First-principles data

When PbMgSSe in Pmm2 is calculated with DFT-LDA, the formation energy is -0.7 eV per atom.
When ordered In₀.₈Al₀.₂P in R3m (uniaxial [0001] strain of +2%, laterally clamped) is calculated with r2SCAN+rVV10, the electron effective mass is 0.10 electron masses.
When Ge5SiN8 in I-4 (+6.75% shear strain between [100] and [001]) is calculated with r2SCAN meta-GGA, the energy relative to the unstrained cell is 26.72 meV/atom and the shear stress is 11.55 GPa.
When a sheet of InS (+0.8% uniaxial strain in its plane, at right angles to a shortest lattice vector) is calculated with GGA-PBEsol (remark: doubtful), the hole mass (harmonic mean over directions) is 4.881 m_e.
We ran r2SCAN meta-GGA on beta-quartz germanium dioxide and found that its volume is 16 Å³ per atom. Experimentally, GeO2 (P42/mnm) has a volume of 9.26 Å³/atom (diffraction).
When zinc sulfide in P6₃/mmc is calculated with PET-OMat-S (machine-learned potential), the volume is 26 Å³ per atom. As measured, ZnS (16-layer polytype, P63mc) has a volume of 19.78 Å³/atom (diffraction).
When MgHgSeTe in P3m1 is calculated with HSE06 hybrid DFT, the calculated smallest direct gap is 0.990 eV.
When Sn₃Si₃C₄Ge₂ in P3m1 is calculated with r2SCAN+rVV10 (remark: doubtful: it includes the strain energy of another functional's geometry), the formation energy is 0.4 eV per atom.
We ran GGA-PBE on Zr₂Nb₃N₅ in R3̄m and found that its volume is 11 Å³ per atom.
We ran r2SCAN+D4 on BiS2 in Pa-3 and found that its calculated band gap is 0.0 eV. As measured, BiS2 (C2/m) has an optical gap of 1.1 eV (at an unstated temperature, by UV-Vis-NIR spectroscopy).
When IrCoNi2Si4 in Pm is calculated with BLYP, the density of states within about 0.2 eV of the Fermi level is 0.351 states/eV per atom.
We ran MACE-MPA-0 (machine-learned potential) on Na₃SbSeS₃ in R3m (-1.5% (0001) biaxial strain) and found that its energy relative to the unstrained cell is 0.493 meV/atom and its mean in-plane stress, positive in tension is -0.222 GPa.
We ran SevenNet-0 (machine-learned potential) on Al4AsP3 in P-43m and found that its bulk modulus is 86 GPa.
When GeSi3O8 in P-4 (+1% uniaxial strain along [100]) is calculated with GGA-PBEsol, the calculated band gap is 5.1 eV.
We ran WC on MnVSi₂ in P2₁ and found that its density of states within about 0.2 eV of the Fermi level is 0.805 states/eV per atom, its spin polarisation near the Fermi level is 2.26 % and its largest spin moment on one atom is 0.625 μB.
When In₃As₂Sb in Imm2 is calculated with PET-OMAD-S (machine-learned potential), the shear modulus (Hill average) is 22.71 GPa, the Young's modulus (Hill average) is 58.88 GPa, the Poisson's ratio (Hill average) is 0.296, the Vickers hardness (empirical estimate) is 3.430 GPa, the longitudinal speed of sound in a polycrystal is 3.729 km/s and the transverse speed of sound in a polycrystal is 2.007 km/s.
We ran PET-OMAD-S+D3(BJ) (machine-learned potential) on Ba₂HfPbO₆ in P4/mmm and found that its volume is 15 Å³ per atom.
When a sheet of ZrSnS4 is calculated with DFT-LDA, the electron affinity is 6.5 eV.
We ran GGA-PBE on aluminum arsenide and found that its lattice constant a is 5.732 Å, its density is 3.594 g/cm³, its mean distance to the nearest neighbour is 2.482 Å, its shortest distance from Al to its first shell of neighbours is 2.482 Å and its longest distance from Al to its first shell of neighbours is 2.482 Å. As measured, it has a = 5.66 Å (zincblende, 291 K) and a density of 3.76 g/cm³ (zincblende).
When MgGeN2 in P3m1 is calculated with r2SCAN meta-GGA (remark: without LO-TO splitting), the highest zone-center phonon is 838 cm⁻¹.
When Hf₂ZrTiO₈ in P4̄2m is calculated with HSE03, the calculated band gap is 4.8 eV.
We ran DFT-LDA on BAlAs₂ in P4̄m2 and found that its shear modulus (Hill average) is 63.86 GPa, its Young's modulus (Hill average) is 157.2 GPa, its elastic constant C11 is 191.6 GPa, its elastic constant C12 is 26.10 GPa and its elastic constant C13 is 63.21 GPa.
When cadmium telluride in P6₄22 ([0001] axis strained uniaxially by -1%) is calculated with GGA-PBE, the volume is 33 Å³ per atom. In experiments on unstrained CdTe (F-43m), the volume is 34.01 Å³/atom (diffraction).
When Ag₂PbGeO₄ in P3̄m1 is calculated with SevenNet-l3i5 (machine-learned potential), the formation energy is -0.6 eV per atom.